Simulation summary

PET-OMat-S (machine-learned potential) predicts that trigonal YbAl2Sb2 (P-3m1) has an energy of formation of -0.2 eV per atom.
PBEsol gives hexagonal Gd2O3 (+1% biaxial strain in the (0001) plane) a lattice constant a of 3.742 Å, a lattice constant c of 5.766 Å, a density of 8.607 g/cm³, a mean distance to the nearest neighbour of 2.313 Å, a shortest distance from Gd to its first shell of neighbours of 2.244 Å and a longest distance from Gd to its first shell of neighbours of 2.589 Å. As measured, unstrained Gd2O3 (phase not stated) has a density of 7.41 g/cm³ (theoretical density).
LDA predicts that Ni has a bulk modulus of 254 GPa. In the lab, it shows a bulk modulus of 177.3 GPa (soft).
LDA predicts that cubic Cd2ZrSiO6 (Fm-3m) has a computed band gap of 0.0 eV.
PBEsol gives orthorhombic Ta2O5 (Cmmm) (-2% uniaxial strain along [010]) an energy relative to the unstrained cell of 4.746 meV/atom and a uniaxial stress, positive in tension of -5.834 GPa.
SevenNet-l3i5 (machine-learned potential) gives tetragonal LaCuTa2O7 (I-4m2) a volume of 14 Å³ per atom.
MACE-MPA-0 (machine-learned potential) predicts that zinc-blende CdSe (F-43m) (+1% biaxial strain in the (001) plane) has a volume of 30 Å³ per atom. In experiments on unstrained CdSe (P63mc), the volume is 28.05 Å³/atom (diffraction).
PBEsol predicts that tetragonal In4NPAs2 (P-42m) has a volume of 24 Å³ per atom.
PBE gives orthorhombic ordered CdSe0.5S0.5 (Pmn2_1) (+1.5% biaxial strain in the (001) plane, other dimensions held) a mean distance to the nearest neighbour of 2.622 Å, a shortest distance from Se to its first shell of neighbours of 2.695 Å and a longest distance from Se to its first shell of neighbours of 2.710 Å.
PBE predicts that tetragonal Ba2SbVO6 (P4/mmm) (spins alternating (110) planes) has a density of 6.350 g/cm³ and a mean distance to the nearest neighbour of 2.168 Å.
rev-vdW-DF2 gives β-SnS (+0.8% uniaxial strain along [001]) a lattice constant a of 4.071 Å, a lattice constant b of 11.51 Å, a lattice constant c of 4.134 Å, a density of 5.172 g/cm³, a mean distance to the nearest neighbour of 2.603 Å and a shortest distance from S to its first shell of neighbours of 2.603 Å. Experimentally, unstrained SnS (Pnma) has a density of 5.08 g/cm³ (288 to 298 K).
r2SCAN predicts that Na2La2Si3O10 (I4/mmm) (-0.8% biaxial strain in the (001) plane) has a mean electron mass of 1.18 electron masses.
PBE+D3(BJ) gives Nb3VS8 (Pmm2) an energy of formation of -1.1 eV per atom.
SevenNet-0 (machine-learned potential) gives Ga5P2AsSb2 (Cm) an energy of formation of -0.3 eV per atom.
PBEsol gives monoclinic ordered Hf0.5Ti0.5Mo0.5W0.5O4 (Pm) an energy of formation of -2.6 eV per atom.
HSE03 predicts that monoclinic Pb3Sn2TiO9 (Pm) (+1.6% biaxial strain in the (001) plane) has a computed smallest direct gap of 2.803 eV.